Calculated properties

| Compound | Space group | System | Functional | Result | measured |
|---|---|---|---|---|---|
| MgCr4S8 | R3m | +4.5% uniaxial strain along [11-20], other dimensions held | PBE | mean distance to the nearest neighbour 2.390 Å; shortest distance from Mg to its first shell of neighbours 2.517 Å; longest distance from Mg to its first shell of neighbours 2.628 Å | - |
| CdHg4Te5 | I-4m2, tetragonal | (100) biaxial strain, ε = -1.5% | PBE | volume 36.1 Å³/atom | - |
| ilmenite CdSnO3 | - | - | PBE0@PBE | calculated band gap 3.54 eV | band gap 3.07 eV (ilmenite) |
| LiHgVF6 | P-31c | - | PBE+U | lattice constant a 5.285 Å; lattice constant c 9.948 Å | - |
| pyrochlore Lu2Ti2O7 | - | - | PBE0 | calculated smallest direct gap 4.996 eV | - |
| RuSn2 | I4/mcm, tetragonal | P = 15 GPa | PET-MAD-S 1.6 (machine-learned potential) | volume 17.6 Å³/atom | RuSn2 (I4/mcm) at ambient pressure: volume 19.37 Å³/atom (diffraction) |
| BaSrTi2O6 | P4mm, tetragonal | - | PBEsol | lattice constant a 3.936 Å; lattice constant c 7.933 Å; density 5.630 g/cm³; mean distance to the nearest neighbour 2.087 Å; shortest distance from Sr to its first shell of neighbours 2.699 Å; longest distance from Sr to its first shell of neighbours 2.799 Å | - |
| Ti3MoN2 | Imm2, orthorhombic | -1.5% [010] uniaxial strain | r2SCAN | longest distance from N to its first shell of neighbours 2.105 Å | - |
| WMo | Cmmm, orthorhombic | - | CHGNet 0.3.0 (machine-learned potential) | volume 16.1 Å³/atom | - |
| HfTiN2 | C2/m, monoclinic | (100) biaxial strain, ε = +4.5% | PBEsol | density of states within about 0.2 eV of the Fermi level 0.412 states/eV per atom; energy relative to the unstrained cell 62.70 meV/atom; mean in-plane stress, positive in tension 20.68 GPa | - |
| La3Al | Pm-3m | - | PBEsol | density of states within about 0.2 eV of the Fermi level 1.283 states/eV per atom; mean Fermi velocity 3.359 10⁵ m/s; shear modulus (Hill average) 22.82 GPa; Young's modulus (Hill average) 58.26 GPa; elastic constant C11 64.60 GPa; elastic constant C12 32.87 GPa | - |
| tetragonal BiOI | P4/nmm, tetragonal | (001) biaxial strain, ε = +1.6% | PET-OMAD-S+D3(BJ) (machine-learned potential) | volume 22.8 Å³/atom | unstrained BiOI (P4/nmm): volume 24.16 Å³/atom (diffraction) |
| Sc4InN5 | Immm | +1.5% biaxial strain in the (001) plane | MACE-MPA-0+D3(BJ) (machine-learned potential) | volume 11.7 Å³/atom | - |
| ZnTe | P63mc, hexagonal | (0001) biaxial strain, ε = -2% | PBEsol | lattice constant a 4.205 Å; lattice constant c 21.32 Å; density 5.887 g/cm³; mean distance to the nearest neighbour 2.601 Å; shortest distance from Zn to its first shell of neighbours 2.600 Å; longest distance from Zn to its first shell of neighbours 2.628 Å | unstrained ZnTe (zincblende, F-43m): density 5.639 g/cm³ |
| RuC2 | Pmmn, orthorhombic | - | PBEsol | density of states within about 0.4 eV of the Fermi level 0.605 states/eV per atom | - |
| Mn2GaB2 | Cmmm, orthorhombic | - | SevenNet-l3i5 (machine-learned potential) | volume 9.3 Å³/atom | - |
| Cd2HgS2Se | P3m1, trigonal | - | HSE06@PBE | calculated smallest direct gap 0.940 eV | - |
| Pb3SnSTe3 | P4/mmm, tetragonal | (001)-plane biaxial strain: +1%, cell clamped out of plane | LDA | energy relative to the unstrained cell 2.743 meV/atom; mean in-plane stress, positive in tension 1.423 GPa | - |
| Pb4Zn4S7Se | Cm, monoclinic | - | PBEsol | volume 23.6 Å³/atom | - |
| rocksalt MgSe | - | - | r2SCAN | mean electronic relative permittivity 5.757; long-wavelength refractive index (mean over directions) 2.399; birefringence (extraordinary less ordinary index) 0.000 | electronic permittivity 5.9 (rock salt), refractive index 2.44 (rock salt, at 589 nm) |
| GaSe | - | 2D form | PBE+D3(BJ) | ionization energy 5.54 eV | - |
| fcc Al | - | - | PBE | lattice constant a 4.042 Å; density 2.714 g/cm³; mean distance to the nearest neighbour 2.858 Å; shortest distance from Al to another atom 2.858 Å | a = 4.05 Å, density 2.7 g/cm³ (cubic, 293 K) |
| beta-HfNCl | - | - | PET-OMAD-S+D3(BJ) (machine-learned potential) | volume 16.1 Å³/atom | - |
| Re2FeCu | Pmm2, orthorhombic | -2.4% [001] uniaxial strain | vdW-DF-cx | density of states within about 0.2 eV of the Fermi level 0.794 states/eV per atom; mean Fermi velocity 3.636 10⁵ m/s; spin polarisation near the Fermi level -6.52 %; largest spin moment on one atom 1.563 μB | - |